Computed values

Pd3Te3Se (space group No. 8) by HISS => theoretical band gap 0.00 eV
Ru3CoAl4 (space group No. 139), (100) slab, 4.2 Å thick film by HSE06 => theoretical band gap 0.00 eV
NiBi (space group No. 63), (100) slab, 3.7 Å thick film by PBEsol+DMFT => theoretical band gap 0.00 eV; vs experiment: bulk NiBi (B8_1, P63/mmc): band gap = 0 eV (a metal, no gap)
SrTeO4 (space group No. 13) by HSE06 => theoretical band gap 3.90 eV
Ca2ZrO4 (space group No. 55), (010) slab, 4.9 Å thick film by r²SCAN+D3(BJ)-ATM => theoretical band gap 3.79 eV
Co4Pd (space group P-3m1), (10-11) surface, 8.8 Å film by LDA => theoretical band gap 0.00 eV
Mg2LaZn2 (space group No. 139), (100) slab, 6.5 Å thick film by HSE06 => theoretical band gap 0.00 eV
Y2SnN (space group P63/mmc) by HSE06 => theoretical band gap 0.00 eV
BaNi3 (space group No. 166), (11-20) slab, 8.1 Å thick film by LDA => theoretical band gap 0.00 eV
Pd6Au5Al (space group Immm), (001) surface, 12.4 Å film by PBEsol => theoretical band gap 0.00 eV
Rb2NaRhBr6, (10-10)-oriented film, film thickness ~13 Å, plane indexed on the ordered lattice, K replacing the outermost Rb atoms by sX-LDA => theoretical band gap 3.03 eV
KRhSe2 (space group No. 164) by TASK => theoretical band gap 1.44 eV
WAl (space group P4/nmm), (110) surface, 11.5 Å film by r2SCAN => theoretical band gap 0.00 eV
Ru2CuAl3 (space group No. 129), (100) slab, 10.6 Å thick film by v2-sregTM => theoretical band gap 0.00 eV
AgTl3Te2 (space group No. 14), (100) slab, 9.9 Å thick film by sX-LDA => theoretical band gap 0.89 eV
HfTa4Nb5 (space group No. 123), (101) slab, 12.9 Å thick film by HSE06 => theoretical band gap 0.00 eV
Li2AgAsSe4 (space group No. 121) by HSE06 => theoretical band gap 1.88 eV
LiMgH3 (space group No. 148), (11-20) slab, 5.0 Å thick film by HSE06 => theoretical band gap 3.85 eV
GeTe (space group No. 4) by HSE06+D3(BJ) => theoretical band gap 0.00 eV; vs experiment: GeTe (distorted rock salt, R3m): band gap = 0.6 eV
Pt3CuAl2 (space group No. 123), (110) slab, 8.0 Å thick film by r²SCAN+SOC => theoretical band gap 0.00 eV
In4GaAsSb4 (space group No. 119), (100) slab, 9.0 Å thick film by HSE06 => theoretical band gap 1.14 eV
MnFe2Pt (space group I4/mmm), (100) surface, 3.6 Å film by PBEsol (remark: not the ground state) => theoretical band gap 0.00 eV
LiYF4 (space group No. 88), (101) slab, 9.3 Å thick film by r²SCAN+rVV10 (remark: doubtful: the cell's symmetry or starting geometry may have kept it from a lower structure) => theoretical band gap 7.43 eV; vs experiment: bulk LiYF4 (scheelite, I41/a): band gap = 10.3 eV (single crystal)
HfTiV2O8, (100)-oriented film, film thickness ~10 Å, plane indexed on the ordered lattice, Se replacing the outermost O atoms by HISS => theoretical band gap 0.00 eV
Ca3Al2Ge4 (space group No. 12), (110) slab, 3.8 Å thick film by PBEsol (remark: doubtful: the gap is so narrow that the bands may be crossed or inverted) => theoretical band gap 0.10 eV
PtCoGe (space group No. 156) by PBEsol => theoretical band gap 0.00 eV
zinc-blende InP (space group No. 216) by GW (G0W0@PBEsol) => theoretical band gap 1.12 eV; vs experiment: band gap = 1.35 eV (sphalerite, at Γ)
Pb3Sn2SeTe4 (space group No. 44) by HSE06 => theoretical band gap 0.57 eV
PtCu (space group No. 141), (001) slab, 3.8 Å thick film by HSE06 => theoretical band gap 0.00 eV
Sr4Au2N (space group No. 139) by HSE06 => theoretical band gap 0.00 eV
Mg4Rh2SnGe (space group P-6m2), (11-20) surface, 11.0 Å film by r2SCAN => theoretical band gap 0.00 eV
post-perovskite MgGeO3 by HSE06 => theoretical band gap 4.81 eV; vs experiment: MgGeO3 (Pbca): optical gap = 5.68 eV (polycrystal, 295 K, diffuse reflectance)